Calculated properties

Within DFT (r2SCAN), orthorhombic LGSe is found to have a density of states effective mass for electrons of 0.31 m0, a Nc at 300 K of 4.2e+18 cm⁻³, an energy offset of the second conduction band from the first of 0.45 eV, a hole effective mass of 0.92 m0, a density of states effective mass of holes of 1.1 m0 and a 300 K effective density of valence-band states NV of 3e+19 cm⁻³.
Within r2SCAN+U, KCoPO4·H2O (space group #7) is found to have a density of states effective mass for electrons of 38 m0, a Nc at 300 K of 5.9e+21 cm⁻³, an energy of the next same-spin conduction band above the lowest conduction band of 0.00 eV, a hole effective mass of 7.7 m0, a density of states effective mass of holes of 7.1 m0 and a 300 K effective density of valence-band states NV of 4.7e+20 cm⁻³.
Within r2SCAN+rVV10, Pr6RuBr10 (space group P-1) is found to have a density of states effective mass for electrons of 5.9 m0, a Nc at 300 K of 3.6e+20 cm⁻³, an energy of the next same-spin conduction band above the lowest conduction band of 0.01 eV, a hole effective mass of 6.3 m0, a density of states effective mass of holes of 4.5 m0 and a 300 K effective density of valence-band states NV of 2.4e+20 cm⁻³.
Within r2SCAN+U+rVV10, Tl2LaMnBr8 (space group P-1) is found to have a density of states effective mass for electrons of 1.4 m0, a Nc at 300 K of 4e+19 cm⁻³, an energy of the next same-spin conduction band above the lowest conduction band of 3.23 eV, a separation between Ec↑ and Ec↓ of 2.77 eV, a hole effective mass of 1.6 m0 and a density of states effective mass of holes of 2.1 m0.
Mg2V3O8 (space group #186) was studied in r2SCAN+U, where its density of states effective mass for electrons equals 7.9 m0, its Nc at 300 K equals 5.6e+20 cm⁻³, its energy of the next same-spin conduction band above the lowest conduction band equals 0.00 eV, its separation between Ec↑ and Ec↓ equals 0.63 eV, its hole effective mass equals 14 m0 and its density of states effective mass of holes equals 15 m0.
CaAg2ZrF8 (space group #47) was studied in DFT (r2SCAN), where its density of states effective mass for electrons equals 0.67 m0, its Nc at 300 K equals 1.4e+19 cm⁻³, its energy offset of the second conduction band from the first equals 0.65 eV, its hole effective mass equals 13 m0, its density of states effective mass of holes equals 14 m0 and its 300 K effective density of valence-band states NV equals 1.4e+21 cm⁻³.
RbHgRuBr6 (space group #149) was studied in r2SCAN+rVV10, where its density of states effective mass for electrons equals 3.7 m0, its Nc at 300 K equals 1.8e+20 cm⁻³, its energy of the next same-spin conduction band above the lowest conduction band equals 1.35 eV, its hole effective mass equals 7.6 m0, its density of states effective mass of holes equals 8.2 m0 and its 300 K effective density of valence-band states NV equals 5.8e+20 cm⁻³.
Within r2SCAN+rVV10, C13H16N2O3 (space group #2) is found to have a density of states effective mass for electrons of 14 m0, a Nc at 300 K of 1.3e+21 cm⁻³, an energy offset of the second conduction band from the first of 0.04 eV, a hole effective mass of 5.9 m0, a density of states effective mass of holes of 5.3 m0 and a 300 K effective density of valence-band states NV of 3.1e+20 cm⁻³.
Within DFT (r2SCAN), BaMgRu2O8 (space group P-3) is found to have a density of states effective mass for electrons of 11 m0, a Nc at 300 K of 8.7e+20 cm⁻³, an energy of the next same-spin conduction band above the lowest conduction band of 0.02 eV, a hole effective mass of 33 m0, a density of states effective mass of holes of 29 m0 and a 300 K effective density of valence-band states NV of 3.9e+21 cm⁻³.
Within r2SCAN+U, NaCeF4 (space group #141) is found to have a density of states effective mass for electrons of 22 m0, a Nc at 300 K of 2.5e+21 cm⁻³, an energy of the next same-spin conduction band above the lowest conduction band of 0.00 eV, a separation between Ec↑ and Ec↓ of 0.85 eV, a density of states effective mass of holes of 31 m0 and a 300 K effective density of valence-band states NV of 4.2e+21 cm⁻³.
Within DFT (r2SCAN), pyrite-type magnesium fluoride is found to have a density of states effective mass for electrons of 0.51 m0, a Nc at 300 K of 9.3e+18 cm⁻³, a hole effective mass of 6.7 m0, a density of states effective mass of holes of 14 m0, a 300 K effective density of valence-band states NV of 1.3e+21 cm⁻³ and an E(VB) − E(VB−1) of 0.00 eV.
Within DFT (r2SCAN), GaTa2F11 (space group #72) is found to have a density of states effective mass for electrons of 5.3 m0, a Nc at 300 K of 3.1e+20 cm⁻³, an energy offset of the second conduction band from the first of 0.07 eV, a hole effective mass of 2.5 m0, a density of states effective mass of holes of 2.7 m0 and a 300 K effective density of valence-band states NV of 1.1e+20 cm⁻³.
Sn4OS3 (space group #31) was studied in r2SCAN+rVV10, where its density of states effective mass for electrons equals 1.0 m0, its Nc at 300 K equals 2.5e+19 cm⁻³, its energy offset of the second conduction band from the first equals 0.13 eV, its hole effective mass equals 0.51 m0, its density of states effective mass of holes equals 0.98 m0 and its 300 K effective density of valence-band states NV equals 2.4e+19 cm⁻³.
Within r2SCAN+U, Fe2Mo2O7(SeO3)2·H2O (space group #15) is found to have a density of states effective mass for electrons of 12 m0, a Nc at 300 K of 1e+21 cm⁻³, an energy of the next same-spin conduction band above the lowest conduction band of 0.00 eV, a hole effective mass of 14 m0, a density of states effective mass of holes of 12 m0 and a 300 K effective density of valence-band states NV of 1.1e+21 cm⁻³.
Within DFT (r2SCAN), bismuth copper oxyselenide (BiCuOSe) (space group #129) is found to have a density of states effective mass for electrons of 0.55 m0, a Nc at 300 K of 1e+19 cm⁻³, an energy offset of the second conduction band from the first of 0.08 eV, a hole effective mass of 0.93 m0, a density of states effective mass of holes of 3.7 m0 and a 300 K effective density of valence-band states NV of 1.8e+20 cm⁻³. In experiments on it, the hole mass is 0.6 m_e (powder).
Within r2SCAN+rVV10, KLuGeS4 (space group #4) is found to have a density of states effective mass for electrons of 2.4 m0, a Nc at 300 K of 9.2e+19 cm⁻³, an energy offset of the second conduction band from the first of 0.23 eV, a hole effective mass of 1.0 m0, a density of states effective mass of holes of 2.3 m0 and a 300 K effective density of valence-band states NV of 8.6e+19 cm⁻³.
Within DFT (r2SCAN), RbCaCuF6 (space group Imma) is found to have a density of states effective mass for electrons of 11 m0, a Nc at 300 K of 8.9e+20 cm⁻³, an energy of the next same-spin conduction band above the lowest conduction band of 0.54 eV, a hole effective mass of 6.9 m0, a density of states effective mass of holes of 12 m0 and a 300 K effective density of valence-band states NV of 1e+21 cm⁻³.
Au2(Se2O5)(SeO3)2 (space group #15) was studied in DFT (r2SCAN), where its density of states effective mass for electrons equals 2.2 m0, its Nc at 300 K equals 8e+19 cm⁻³, its energy offset of the second conduction band from the first equals 0.00 eV, its hole effective mass equals 6.1 m0, its density of states effective mass of holes equals 7.6 m0 and its 300 K effective density of valence-band states NV equals 5.2e+20 cm⁻³.
Within r2SCAN+rVV10, C20H11F2NO2 (space group #2) is found to have a density of states effective mass for electrons of 12 m0, a Nc at 300 K of 1e+21 cm⁻³, an energy offset of the second conduction band from the first of 0.09 eV, a hole effective mass of 9.2 m0, a density of states effective mass of holes of 6.7 m0 and a 300 K effective density of valence-band states NV of 4.4e+20 cm⁻³.
Within DFT (r2SCAN), RbZn4As3 (space group #123) is found to have a density of states effective mass for electrons of 0.57 m0, a Nc at 300 K of 1.1e+19 cm⁻³, an energy offset of the second conduction band from the first of 1.01 eV, a hole effective mass of 0.51 m0, a density of states effective mass of holes of 2.4 m0 and a 300 K effective density of valence-band states NV of 9.3e+19 cm⁻³.
Within DFT (r2SCAN), In2Nb3Cl9 (space group #12) is found to have a density of states effective mass for electrons of 16 m0, a Nc at 300 K of 1.5e+21 cm⁻³, an energy offset of the second conduction band from the first of 0.00 eV, a hole effective mass of 2.6 m0, a density of states effective mass of holes of 2.1 m0 and a 300 K effective density of valence-band states NV of 7.7e+19 cm⁻³.
Within DFT (r2SCAN), CsRb2NpF6 (space group #12) is found to have a density of states effective mass for electrons of 0.34 m0, a Nc at 300 K of 5.1e+18 cm⁻³, an energy of the next same-spin conduction band above the lowest conduction band of 0.86 eV, a separation between Ec↑ and Ec↓ of 0.09 eV, a density of states effective mass of holes of 23 m0 and a 300 K effective density of valence-band states NV of 2.9e+21 cm⁻³.
Within DFT (r2SCAN), BaMgSbF7 (space group #14) is found to have a density of states effective mass for electrons of 2.2 m0, a Nc at 300 K of 8.4e+19 cm⁻³, an energy offset of the second conduction band from the first of 0.14 eV, a hole effective mass of 10 m0, a density of states effective mass of holes of 9.3 m0 and a 300 K effective density of valence-band states NV of 7.1e+20 cm⁻³.
Rb2KCrI6 (space group R-3) was studied in r2SCAN+U+rVV10, where its density of states effective mass for electrons equals 2.0 m0, its Nc at 300 K equals 7.3e+19 cm⁻³, its energy of the next same-spin conduction band above the lowest conduction band equals 0.13 eV, its separation between Ec↑ and Ec↓ equals 1.88 eV, its hole effective mass equals 2.8 m0 and its density of states effective mass of holes equals 1.8 m0.